monoclinic Mg4PdAu5 in #12
functional: r²SCAN
resistivity times mean free path along worst axis: 14.9 ×10⁻¹⁶ Ω m²

monoclinic KB21H18 in #5
functional: r²SCAN
bulk over shear modulus: 2.08
longitudinal sound speed: 3.57 km/s
transverse sound speed: 1.93 km/s
mean sound speed: 2.15 km/s
Debye temperature: 304 K
minimum lattice thermal conductivity: 0.93 W/(m K)

ZnFeGeO4 in P4122
functional: r2SCAN+U
electron density of states mass: 0.30 m_e
effective density of conduction states at 300 K: 4e+18 per cm³
distance to the next conduction band of its spin: 2.10 eV
hole density of states mass: 23 m_e
effective density of valence states at 300 K: 2.8e+21 per cm³
distance to the next valence band of its spin: 0.00 eV

cubic V6FePd in #200
functional: r²SCAN
states at the Fermi level per eV per atom of its element (V 3d): 0.73
states at the Fermi level per eV per atom of its element (Fe 3d): 0.44
states at the Fermi level per eV per atom of its element (Pd 4d): 0.24

monoclinic cadmium hypophosphite (Cd(H2PO2)2) in #15
functional: r2SCAN+rVV10
electrons per atom (filled shells, Cd 4d): 9.9
band centre from the valence band top (filled shells, Cd 4d): -5.58 eV
electrons per atom (filled shells, H 1s): 1.1
band centre from the valence band top (filled shells, H 1s): -3.93 eV
electrons per atom (filled shells, P 3p): 1.9
band centre from the valence band top (filled shells, P 3p): -4.90 eV

rhombohedral LiAcNI in #160
functional: r2SCAN+rVV10
nearest neighbours (Li–N): 1.88 Å
nearest neighbours (Ac–N): 2.46 Å
nearest neighbours (Li–I): 2.77 Å

hexagonal indium manganite (MnInO3) in #194
functional: r2SCAN+U
largest spin moment within a sphere: 3.25 μB
expt.: MnInO3 (P63cm): ordered moment 3.25 μB (for Mn, at 1.5 K, by neutron diffraction, on a powder)

rhombohedral Sr8CaP6 in #148
functional: r2SCAN+rVV10
distance to the next valence band: 0.61 eV

ZrCrAl in Imma
functional: r²SCAN
quadrupole coupling size (Cr): 8.88 MHz
highest NQR line (Cr): 4.49 MHz
field gradient Vzz (Al): 1.51 ×10²¹ V/m²
field gradient's asymmetry (Al): 0.34
quadrupole coupling size (Al): 5.37 MHz
highest NQR line (Al): 1.57 MHz

monoclinic K2Sc2NpSe6 in #12
functional: r2SCAN+rVV10
elastic constant (C46): 6.9 GPa

trigonal Hf2Cu4ZnAl in #164
functional: r²SCAN
permittivity at 633 nm (ε1): 6.9
permittivity at 633 nm (ε2): 17

tetragonal Na2CaF4 in #141
functional: r²SCAN
electron mass (in the ab plane): 0.59 m_e
electron mass (along c): 0.56 m_e

rhombohedral CaYbPBr in #160
functional: r2SCAN+rVV10
nearest neighbours (Yb–P): 2.77 Å
nearest neighbours (Ca–P): 2.82 Å
nearest neighbours (Yb–Br): 3.11 Å

tetragonal Ba2Ag2TeSF2 in #99
functional: r²SCAN
energy above hull: 12 meV/atom
cohesive energy: 4.32 eV/atom
density: 6.17 g/cm³
formation energy with spin-orbit coupling: -2.220 eV/atom

Ba2FeSbSe5 in Pnma
functional: HSE06
calculated least direct gap: 1.94 eV
calculated band gap with spin-orbit coupling: 1.75 eV

La10Sn4N3 in I4/mmm
functional: r²SCAN
interband ε2 (3 eV): 11
interband ε2 (5 eV): 8.3

tetragonal UPtGa5 in #123
functional: r²SCAN
resistivity times mean free path along worst axis: 43.6 ×10⁻¹⁶ Ω m²

trigonal Ba3CuFe2O9 in #164
functional: r2SCAN+U
nearest neighbours (Fe–O): 1.92 Å
nearest neighbours (Cu–O): 2.02 Å
nearest neighbours (Ba–O): 2.78 Å

fresnoite-type Cs2V3O8
functional: HSE06
calculated least direct gap: 3.08 eV

TlOsF6 in R-3m
functional: r²SCAN
electron effective mass: 20.00 m_e

orthorhombic ZrI2Br in #63
functional: r2SCAN+rVV10
states at Fermi level with spin-orbit coupling: 0.14 per eV per atom

orthorhombic La2PdZn3 in #25
functional: r²SCAN
mean Bader charge (La): 1.43 e
mean Bader charge (Pd): -1.17 e
mean Bader charge (Zn): -0.56 e

monoclinic Zr4N3 in #12
functional: r²SCAN
mean Bader basin volume (Zr): 15.1 Å³
mean Bader basin volume (N): 12.2 Å³

triclinic ZnCrP2O7 in #2
functional: r2SCAN+U
elastic constant (C11): 183 GPa
elastic constant (C12): 113 GPa
elastic constant (C13): 101 GPa
elastic constant (C22): 275 GPa
elastic constant (C23): 75.3 GPa
elastic constant (C33): 154 GPa

rhombohedral Rb3Tl3CaBr8 in #166
functional: r2SCAN+rVV10
field gradient Vzz (Rb): 2.22 ×10²¹ V/m²
field gradient's asymmetry (Rb): 0.98
quadrupole coupling size (Rb): 7.16 MHz
highest NQR line (Rb): 4.12 MHz
field gradient Vzz (Tl): 4.76 ×10²¹ V/m²
field gradient's asymmetry (Tl): 0.55

Ni6GaSi in P4/mmm
functional: r²SCAN
magnetic moment: 0.16 μB/atom

monoclinic ZnPdGaO4 in #12
functional: r²SCAN
log moment slope with log volume: 0.16
hydrostatic bulk modulus: 180 GPa

orthorhombic HfAlSi in #63
functional: r²SCAN
states at the Fermi level: 0.43 per eV per atom

monoclinic Pd2Ag4Au5 in #12
functional: r²SCAN
mean Bader charge (Pd): -0.04 e
mean Bader charge (Ag): 0.19 e
mean Bader charge (Au): -0.14 e

monoclinic Cs2Y2UTe6 in #12
functional: r2SCAN+rVV10
sizes of spin moments (with spin-orbit coupling, U): 2.02 μB

tetragonal Ti4RhIr3 in #139
functional: r²SCAN
reflectance (450 nm): 53 %
reflectance (550 nm): 55 %
reflectance (633 nm): 54 %
reflectance (650 nm): 53 %

orthorhombic RbCuScSe3 in #63
functional: r2SCAN+rVV10
quadrupole coupling size (Cu): 15.9 MHz
highest NQR line (Cu): 8.35 MHz
field gradient Vzz (Sc): 1.54 ×10²¹ V/m²
field gradient's asymmetry (Sc): 0.66
quadrupole coupling size (Sc): 8.21 MHz
highest NQR line (Sc): 1.68 MHz